| formula | space group | case | functional | remark | V/N [Å³/atom] | experimental value |
|---|---|---|---|---|---|---|
| In4Ga3AlAs8 | P-4m2 | -1.5% uniaxial strain along [110] | DFT-PBEsol | - | 25.3 | - |
| orthorhombic NiPt | #51 | 9 GPa | DFT-r2SCAN | - | 12.7 | - |
| orthorhombic Be₂CuScTe₄ | #40 | - | SevenNet-0+D3(BJ) (machine-learned potential) | - | 25.5 | - |
| trigonal In₃Al₃N₄As₂ | #156 | - | DFT-r2SCAN | - | 16.6 | - |
| hexagonal AgCu₇ | #187 | 6 GPa | DFT-r2SCAN | - | 12.9 | - |
| rhombohedral PbMnO₂ | #166 | - | PBE+U | - | 14.6 | - |
| tetragonal Ti₈CoPd₃ | #123 | (110) biaxial strain, ε = +2% | DFT-PBEsol | - | 15.4 | - |
| triclinic C₂₂H₁₂N₂O₂S | #2 | 3 GPa | PET-OMat-S+D3(BJ) (machine-learned potential) | - | 8.5 | C22H12N2O2S (P-1) at ambient pressure: volume 10.21 Å³/atom (173 K, diffraction) |
| monoclinic HfZrGe₂O₈ | #12 | - | DFT-r2SCAN | - | 11.0 | - |
| monoclinic VZrS₂Se₂ | #12 | - | r2SCAN+rVV10 | - | 21.6 | - |
| tetragonal HfZr₂Pt₄Bi₄ | #121 | - | PET-OMAD-S (machine-learned potential) | - | 24.2 | - |
| tetragonal CeCoNiBi₂ | #129 | - | DFT-r2SCAN | doubtful | 21.5 | - |